{"compound": "Cd2Pt2SiGe", "space_group": "Pmc21", "method": "r2SCAN", "density of states within about 0.4 eV of the Fermi level [states/eV per atom]": 0.305, "energy of mixing from CdPtSi and CdPtGe in the Pnma structure [meV/atom]": -0.814}
{"compound": "LaMo2Si2C", "space_group": "P4/mmm", "system": "N substituting for C, 25% N", "method": "OFR2", "density of states within about 0.4 eV of the Fermi level [states/eV per atom]": 0.518}
{"compound": "AlB2-type chromium diboride", "space_group": "P6/mmm, #191", "system": "Al dopant on a Cr site, 12.5% Al", "method": "r2SCAN", "density of states within about 0.4 eV of the Fermi level [states/eV per atom]": 0.346, "spin polarisation near the Fermi level [%]": 51.48, "net spin moment of the cell [μB]": 13.68, "largest spin moment on one atom [μB]": 2.078}
{"compound": "In3CuAgAu", "space_group": "C2/m, #12", "system": "neutral vacancy on the Cu sublattice, 36-atom cell", "method": "BEEF-vdW", "density of states within about 0.4 eV of the Fermi level [states/eV per atom]": 0.346}
{"compound": "Sc5IrPt4", "space_group": "P4/mmm", "system": "neutral Sc vacancy (site 2 of 3), 40-atom cell", "method": "r2SCAN", "density of states within about 0.4 eV of the Fermi level [states/eV per atom]": 0.539}
{"compound": "Zr3Pd2Al", "space_group": "P4/mmm", "system": "Ta substituting for Zr (next to 4 Al, 4 Pd and 4 Zr), 1 in 12", "method": "rev-vdW-DF2", "density of states within about 0.4 eV of the Fermi level [states/eV per atom]": 0.872}
{"compound": "CoV3", "space_group": "Pm-3n, #223", "method": "BEEF-vdW", "density of states within about 0.4 eV of the Fermi level [states/eV per atom]": 1.121}
{"compound": "Rh3Ni2", "space_group": "I4/mmm", "system": "Ag substituting for Rh (next to 4 Ni and 8 Rh), 1 in 15", "method": "HSE06", "density of states within about 0.4 eV of the Fermi level [states/eV per atom]": 0.900}
{"compound": "GaZn3Sr", "space_group": "I4mm, #107", "system": "Sn dopant on a Ga site, 1 in 5", "method": "HSE06", "density of states within about 0.4 eV of the Fermi level [states/eV per atom]": 0.365}
{"compound": "MoTi4C5", "space_group": "R-3m, #166", "system": "Zr dopant on a Ti site (site 1 of 2), 8.33% Zr", "method": "r²SCAN+SOC", "remark": "doubtful: the cells may differ in a second way, such as a distortion that only some of them made, so their differences needn't come from the stated change", "density of states within about 0.4 eV of the Fermi level [states/eV per atom]": 0.243}
{"compound": "Bi2SbTe4", "space_group": "Imma, #74", "method": "MVS", "density of states within about 0.4 eV of the Fermi level [states/eV per atom]": 0.353}
{"compound": "gamma′-trinickel aluminide", "space_group": "Pm-3m, #221", "method": "BEEF-vdW", "density of states within about 0.4 eV of the Fermi level [states/eV per atom]": 0.943, "spin polarisation near the Fermi level [%]": -29.94, "largest spin moment on one atom [μB]": 0.259, "experiment": "ordered moment 0.075 μB (cubic Cu3Au type (L1_2), for Ni, magnetisation)"}
{"compound": "GaIn3S4Te2", "space_group": "Cm, #8", "system": "As dopant on a S site (site 4 of 4), 1 in 12", "method": "EV93", "density of states within about 0.4 eV of the Fermi level [states/eV per atom]": 0.151}
{"compound": "Al12AgCuPt2Ru2", "space_group": "I4mm, #107", "method": "BEEF-vdW", "density of states within about 0.4 eV of the Fermi level [states/eV per atom]": 0.358}
{"compound": "TaCaBa2O6", "space_group": "C2/m, #12", "system": "neutral vacancy on the Ba sublattice, 30-atom cell", "method": "TM", "density of states within about 0.4 eV of the Fermi level [states/eV per atom]": 0.924}
{"compound": "SnTiScN", "space_group": "P-3m1, #164", "system": "neutral Sn-on-Ti antisite, 32-atom cell", "method": "HSE06", "density of states within about 0.4 eV of the Fermi level [states/eV per atom]": 0.352}
{"compound": "Rh7Ni2", "space_group": "P-31m", "method": "r2SCAN", "density of states within about 0.4 eV of the Fermi level [states/eV per atom]": 1.314, "spin polarisation near the Fermi level [%]": -2.11, "largest spin moment on one atom [μB]": 0.934}
{"compound": "L21 GaMnCo2", "system": "Re dopant on a Ga site, 12.5% Re", "method": "LDA", "density of states within about 0.4 eV of the Fermi level [states/eV per atom]": 0.668, "net spin moment of the cell [μB]": 36.07, "largest spin moment on one atom [μB]": 2.854}
{"compound": "NiCoCuS4", "space_group": "Imma, #74", "system": "neutral Co-on-Ni antisite, 28-atom cell", "method": "HSE06", "density of states within about 0.4 eV of the Fermi level [states/eV per atom]": 0.163}
{"compound": "TiInTlKCl6", "space_group": "R3, #146", "method": "PBEsol", "density of states within about 0.4 eV of the Fermi level [states/eV per atom]": 0.408, "spin polarisation near the Fermi level [%]": 97.39, "shear modulus (Hill average) [GPa]": 4.08, "Young's modulus (Hill average) [GPa]": 11.31, "highest zone-centre vibration of the computed cell [cm⁻¹]": 274.6, "largest spin moment on one atom [μB]": 0.827}
{"compound": "FeNi5B6", "space_group": "Amm2", "system": "neutral B vacancy (site 2 of 4), 36-atom cell", "method": "HISS", "density of states within about 0.4 eV of the Fermi level [states/eV per atom]": 0.185, "spin polarisation near the Fermi level [%]": -1.34, "net spin moment of the cell [μB]": 6.612, "largest spin moment on one atom [μB]": 2.469}
{"compound": "Ni3Fe3Mn", "space_group": "R3m, #160", "system": "Pt dopant on a Ni site (site 1 of 3), 8.33% Pt", "method": "PBEsol", "remark": "doubtful", "density of states within about 0.4 eV of the Fermi level [states/eV per atom]": 1.404, "spin polarisation near the Fermi level [%]": -18.45, "net spin moment of the cell [μB]": 20.97, "largest spin moment on one atom [μB]": 2.323}
{"compound": "Cu6Ba3SiGe2", "space_group": "C2/m, #12", "method": "HSE06", "density of states within about 0.4 eV of the Fermi level [states/eV per atom]": 0.305, "energy of mixing from BaCu2Si and BaCu2Ge in the R-3m structure [meV/atom]": 0.524}
{"compound": "Ga2Al4N3As3", "space_group": "P3m1", "system": "Hg substituting for Al (next to 4 As), 1 in 12", "method": "r2SCAN", "density of states within about 0.4 eV of the Fermi level [states/eV per atom]": 0.111}
{"compound": "Ir7Sc4Ge6", "space_group": "Im-3m, #229", "system": "Si dopant on a Ge site, 1 in 12", "method": "HSE06", "density of states within about 0.4 eV of the Fermi level [states/eV per atom]": 0.303}
{"compound": "V2ZrN", "space_group": "P4/nmm, #129", "method": "r2SCAN", "density of states within about 0.4 eV of the Fermi level [states/eV per atom]": 0.795}
{"compound": "Sn2Mg6Ba", "space_group": "P4/mmm, #123", "method": "r²SCAN+SOC", "density of states within about 0.4 eV of the Fermi level [states/eV per atom]": 0.300}
{"compound": "Ni2CoV3Si3", "space_group": "P3m1, #156", "system": "Ga dopant on a Si site (site 2 of 3), 1 in 12", "method": "r2SCAN", "remark": "doubtful", "density of states within about 0.4 eV of the Fermi level [states/eV per atom]": 0.597, "spin polarisation near the Fermi level [%]": 5.60, "net spin moment of the cell [μB]": 7.307, "largest spin moment on one atom [μB]": 1.265}
{"compound": "Pt3Co", "space_group": "Pmmm, #47", "system": "Ir dopant on a Co site, 1 in 8", "method": "r2SCAN", "density of states within about 0.4 eV of the Fermi level [states/eV per atom]": 1.002, "spin polarisation near the Fermi level [%]": -19.27, "net spin moment of the cell [μB]": 22.36, "largest spin moment on one atom [μB]": 2.288}
{"compound": "Ta5TiC3", "space_group": "R3, #146", "system": "neutral vacancy on the Ta sublattice (site 2 of 3), 36-atom cell", "method": "HSE06", "density of states within about 0.4 eV of the Fermi level [states/eV per atom]": 0.347}
{"compound": "AgRh3Ni3Pt2", "space_group": "Cm", "method": "PBEsol", "density of states within about 0.4 eV of the Fermi level [states/eV per atom]": 1.564, "spin polarisation near the Fermi level [%]": -16.13, "largest spin moment on one atom [μB]": 0.626, "energy of mixing from AgRh3Pt5 and AgRh3Ni5 in the Fmm2 structure [meV/atom]": -14.90}
{"compound": "Sn2AgTeSe3", "space_group": "R-3m, #166", "system": "neutral Ar interstitial defect, 28-atom cell", "method": "r2SCAN", "remark": "doubtful: a reported test of magnetic order or of stability may not show what is said of it", "density of states within about 0.4 eV of the Fermi level [states/eV per atom]": 0.274}